Simulation summary

Mg3Cd3SeS5 (#157) by MACE-MPA-0 (machine-learned potential) → V/N 25.4 Å^3/atom
RuPtNi2Si4 (#6) by DFT (PBEsol) → V/N 13.0 Å^3/atom
WSiC2 (#186) by DFT (PBEsol) → V/N 11.5 Å^3/atom
MnFeB2 (#26) by DFT (PBEsol) → V/N 8.0 Å^3/atom
Li2Pd3Pt9Cd2 (Fmm2) by PET-OMat-S (machine-learned potential) → V/N 15.5 Å^3/atom
Mo4AlCrN6 (#146) by PET-OMat-S (machine-learned potential) → V/N 9.6 Å^3/atom
SbVO4 (I-4m2) by DFT (PBEsol) (remark: not the ground state) → V/N 12.4 Å^3/atom
RuCu (#166) by DFT (PBEsol) → V/N 12.6 Å^3/atom
ZnSiO3 (C2/m) by DFT (PBE) → V/N 10.7 Å^3/atom; vs expt.: ZnSiO3 (C2/c): volume = 11.05 Å³/atom (diffraction)
GeBiSbTe4 (#3) by DFT (PBE) → V/N 34.2 Å^3/atom
hcp silver by EAM (force field) → V/N 17.1 Å^3/atom; vs expt.: volume = 17.81 Å³/atom (diffraction)
MgAl5 (C2/m) by MEAM (force field) → V/N 17.6 Å^3/atom
marcasite-type RuSb2 (Pnnm) by PET-OMAD-S (machine-learned potential) → V/N 21.0 Å^3/atom; vs expt.: volume = 21.05 Å³/atom (diffraction)
NaBiTiSnO6 (#146) by MACE-MPA-0 (machine-learned potential) → V/N 12.7 Å^3/atom
NaGeSiN3 (#8) by PET-OMAD-S (machine-learned potential) → V/N 11.4 Å^3/atom
SnPb2SiGe4 (#82) by DFT (r2SCAN) → V/N 28.0 Å^3/atom